{"compound": "TiNi2", "space_group": "Cmcm, no. 63", "method": "AM05", "calculated bandgap [eV]": 0.00}
{"compound": "Zn3GaAlSe6", "space_group": "R3m, no. 160", "method": "r²SCAN", "crystallographic density D_x [g/cc]": 5.074, "mean nearest-neighbour distance [Å]": 2.437, "unit-cell parameter a [Å]": 3.902, "lattice parameter c [Å]": 57.09, "Se-site bond distance averaged over the first neighbor shell [Å]": 2.538}
{"compound": "cristobalite-type BAsO4", "space_group": "I-4", "expt.": "volume 11.26 Å³/atom (diffraction)", "method": "PET-MAD-S 1.6 (machine-learned potential)", "cell volume per atom [Å^3/atom]": 11.5}
{"compound": "ZrTaSnSe6", "space_group": "P3m1, no. 156", "method": "rVV10", "wavenumber of the lowest-lying optical phonon at the Brillouin zone centre (negative if imaginary) [cm^-1]": 19.72}
{"compound": "Sr2PdCu", "space_group": "R3m, no. 160", "method": "HSE", "wavenumber of the lowest-lying optical phonon at the Brillouin zone centre (negative if imaginary) [cm^-1]": 70.97}
{"compound": "Ba2LaNbO6", "space_group": "R-3, no. 148", "expt.": "Ba2LaNbO6 (C2/m): volume 16.10 Å³/atom (diffraction)", "method": "GGA-PBEsol", "cell volume per atom [Å^3/atom]": 15.8}
{"compound": "KSnFI2", "space_group": "P2_1/m, no. 11", "method": "rVV10", "formation enthalpy [eV atom⁻¹]": -1.73}
{"compound": "Hf3ScTi4P4", "space_group": "I4mm, no. 107", "method": "MACE-MPA-0 (machine-learned potential)", "polycrystalline shear modulus in the Voigt-Reuss-Hill approximation [GPa]": 90.34, "aggregate Young's modulus Y (VRH) [GPa]": 228.9, "highest zone-center phonon frequency of the computed cell [cm^-1]": 338.8, "formation energy referenced to the P4/nmm phases of ScTiP and HfTiP [meV per atom]": 3.058, "ν_H": 0.267, "longitudinal wave velocity of the polycrystalline aggregate [km/s]": 6.065}
{"compound": "Zr2TiCo6Sn3", "space_group": "Immm, no. 71", "method": "GGA-PBEsol", "near-Fermi-level density of states (DOS, window half-width ≈ 0.4 eV) [states/eV per atom]": 0.510, "electron spin polarization in an energy window around E_F [%]": -0.55, "polycrystalline shear modulus in the Voigt-Reuss-Hill approximation [GPa]": 82.92, "aggregate Young's modulus Y (VRH) [GPa]": 215.1, "highest zone-center phonon frequency of the computed cell [cm^-1]": 246.3, "maximum local spin moment [Bohr magnetons]": 1.057}
{"compound": "SrPbCu2O2Se2", "space_group": "P3m1, no. 156", "system": "constrained to the SrPbCu2O2S2 lattice", "method": "r²SCAN+rVV10", "calculated bandgap [eV]": 0.00}
{"compound": "CsSiS3", "space_group": "P-1, no. 2", "system": "constrained to the CsSiSe3 lattice", "method": "HISS+SOC", "wavenumber of the lowest-lying optical phonon at the Brillouin zone centre (negative if imaginary) [cm^-1]": 26.48}
{"compound": "Ti2Tl", "space_group": "I4/mmm, no. 139", "method": "RPA@r²SCAN", "formation enthalpy [eV atom⁻¹]": -0.04}
{"compound": "GeSi3", "space_group": "R3m, no. 160", "system": "(0001) plane strained biaxially by -1.6%", "method": "GFN1-xTB (tight binding)", "calculated bandgap [eV]": 0.19}
{"compound": "Ti3Se3S2Te", "space_group": "P1, no. 1", "method": "rev-vdW-DF2", "near-Fermi-level density of states (DOS, window half-width ≈ 0.2 eV) [states/eV per atom]": 0.333}
{"compound": "TaAu2", "space_group": "P6_3/mmc, no. 194", "method": "WC", "near-Fermi-level density of states (DOS, window half-width ≈ 0.2 eV) [states/eV per atom]": 0.644}
{"compound": "BaSrRh2Co2As4", "space_group": "C222, no. 21", "method": "AM05", "remark": "doubtful: it includes the strain energy of another functional's geometry", "formation energy referenced to the I-4m2 phases of SrRhCoAs2 and BaRhCoAs2 [meV per atom]": 4.832}